Computed values

At the PBEsol level, Cd₄ZnO₅ (I4/mmm) shows a calculated E_gap of 0.00 eV. Experiment gives Cd0.8Zn0.2O (alloy, Fm-3m) an optical gap of 2.52 eV (film, Optical gap). At the PBEsol level, strontium titanate (P4mm) (at 3 gigapascals) shows a calculated E_gap of 1.84 eV. Experiment gives SrTiO3 (perovskite) a band gap of 3.2 eV (n-type anode, band-gap light photon energy).